1. ordered Mg$_{0.2}$Cd$_{0.8}$O [I4/m]: HSE computed smallest valence-to-conduction band separation at the same k-point 2.59 eV, computed band-gap energy (incl. SOC) 1.33 eV
2. PbGa$_2$NpBr$_8$ [P2/m]: HSE computed smallest valence-to-conduction band separation at the same k-point 1.38 eV
3. MgMnO(PO$_4$) [Cc]: HSE computed smallest valence-to-conduction band separation at the same k-point 2.99 eV
4. Cs2Hg2I4Br2·H2O [Pc]: HSE computed smallest valence-to-conduction band separation at the same k-point 2.85 eV, computed band-gap energy (incl. SOC) 2.62 eV, computed minimum vertical band gap in the presence of SOC 2.62 eV
5. CrPaSiO6 [P-31c]: HSE computed smallest valence-to-conduction band separation at the same k-point 4.03 eV, computed band-gap energy (incl. SOC) 3.85 eV
6. ordered Na$_{0.5}$Li$_{1.5}$RhO$_3$ [C2/m]: HSE computed smallest valence-to-conduction band separation at the same k-point 0.95 eV
7. NbTeI3 [P2/c]: HSE computed smallest valence-to-conduction band separation at the same k-point 1.27 eV, computed band-gap energy (incl. SOC) 1.19 eV, computed minimum vertical band gap in the presence of SOC 1.24 eV
8. Sr$_2$Sn [Pnma]: GW (G₀W₀@r2SCAN) computed smallest valence-to-conduction band separation at the same k-point 0.75 eV, Z factor at the valence band edge 0.73, quasiparticle weight at the conduction band minimum 0.74, computed band-gap energy (incl. SOC) 0.73 eV, computed minimum vertical band gap in the presence of SOC 0.73 eV
9. TlSrTeBr [R3m]: HSE computed smallest valence-to-conduction band separation at the same k-point 2.71 eV, computed band-gap energy (incl. SOC) 2.42 eV, computed minimum vertical band gap in the presence of SOC 2.45 eV
10. Hg$_2$ZrS$_2$ [P-3m1]: HSE computed smallest valence-to-conduction band separation at the same k-point 0.49 eV, computed band-gap energy (incl. SOC) 0.34 eV, computed minimum vertical band gap in the presence of SOC 0.48 eV
11. RbK2CdCl5 [Immm]: HSE computed smallest valence-to-conduction band separation at the same k-point 5.05 eV, computed band-gap energy (incl. SOC) 5.03 eV
12. PbHgF$_6$ [R-3]: HSE computed smallest valence-to-conduction band separation at the same k-point 3.08 eV, computed band-gap energy (incl. SOC) 2.97 eV, computed minimum vertical band gap in the presence of SOC 2.97 eV
13. Na2LiGaP2 [Ibam]: HSE computed smallest valence-to-conduction band separation at the same k-point 1.93 eV, computed band-gap energy (incl. SOC) 1.71 eV
14. Cm(CN$_2$)F [Cmcm]: HSE computed smallest valence-to-conduction band separation at the same k-point 4.10 eV, computed band-gap energy (incl. SOC) 4.05 eV
15. rucklidgeite (PbBi$_2$Te$_4$): HSE computed smallest valence-to-conduction band separation at the same k-point 0.94 eV, computed band-gap energy (incl. SOC) 0.10 eV, computed minimum vertical band gap in the presence of SOC 0.11 eV; vs expt.: band gap = 0.23 eV (an indirect gap, at 17 K, by angle-resolved photoemission, on a single crystal)
16. LiBiZnO$_4$ [Imma]: HSE computed smallest valence-to-conduction band separation at the same k-point 1.96 eV, computed band-gap energy (incl. SOC) 1.99 eV, computed minimum vertical band gap in the presence of SOC 1.99 eV
17. Cs$_2$NpF$_8$ [I4/mmm]: HSE computed smallest valence-to-conduction band separation at the same k-point 3.25 eV
18. Sr2CaRhO6 [P21/c]: HSE computed smallest valence-to-conduction band separation at the same k-point 1.42 eV
19. Li$_2$MgGeSe$_4$ [Pmn2$_1$]: r²SCAN computed smallest valence-to-conduction band separation at the same k-point 2.31 eV
20. C$_9$H$_7$N$_3$O [C2/c]: HSE computed smallest valence-to-conduction band separation at the same k-point 3.59 eV, computed band-gap energy (incl. SOC) 3.59 eV
21. Pb(AsF$_6$)$_2$ [P-4m2]: HSE computed smallest valence-to-conduction band separation at the same k-point 7.84 eV, computed band-gap energy (incl. SOC) 6.74 eV, computed minimum vertical band gap in the presence of SOC 6.76 eV
22. BaCd2S3 [Cmc21]: HSE computed smallest valence-to-conduction band separation at the same k-point 2.69 eV, computed band-gap energy (incl. SOC) 2.69 eV
23. Ba$_2$Si$_2$Te$_5$ [Pna2$_1$]: HSE computed smallest valence-to-conduction band separation at the same k-point 2.01 eV, computed band-gap energy (incl. SOC) 1.90 eV, computed minimum vertical band gap in the presence of SOC 1.96 eV
24. K$_2$Ni$_2$Mo$_3$O$_{12}$ [P2$_1$/c]: HSE computed smallest valence-to-conduction band separation at the same k-point 4.45 eV
25. C$_{10}$H$_{16}$N$_{10}$OS$_2$ [P-1]: HSE computed smallest valence-to-conduction band separation at the same k-point 3.21 eV, computed band-gap energy (incl. SOC) 3.15 eV
26. Fr$_2$AgIrF$_6$ [Fm-3m]: HSE computed smallest valence-to-conduction band separation at the same k-point 3.52 eV, computed band-gap energy (incl. SOC) 3.18 eV, computed minimum vertical band gap in the presence of SOC 3.18 eV
27. LiSc$_2$I$_6$ [P-1]: HSE computed smallest valence-to-conduction band separation at the same k-point 1.12 eV, computed band-gap energy (incl. SOC) 1.08 eV
28. Al$_2$SiTe [I-42d]: GW (G₀W₀@r2SCAN) computed smallest valence-to-conduction band separation at the same k-point 1.82 eV, Z factor at the valence band edge 0.76, quasiparticle weight at the conduction band minimum 0.78, computed band-gap energy (incl. SOC) 1.71 eV, computed minimum vertical band gap in the presence of SOC 1.71 eV
29. LaCoF$_7$ [P2$_1$/c]: HSE computed smallest valence-to-conduction band separation at the same k-point 3.73 eV
30. HgMo(SO4)2 [R-3]: HSE computed smallest valence-to-conduction band separation at the same k-point 1.25 eV
31. ordered Mg$_{0.2}$Cd$_{0.8}$Te [I-4m2]: HSE computed smallest valence-to-conduction band separation at the same k-point 1.85 eV, computed band-gap energy (incl. SOC) 1.56 eV, computed minimum vertical band gap in the presence of SOC 1.56 eV
32. FePa(PO$_4$)$_2$ [P-1]: HSE computed smallest valence-to-conduction band separation at the same k-point 2.97 eV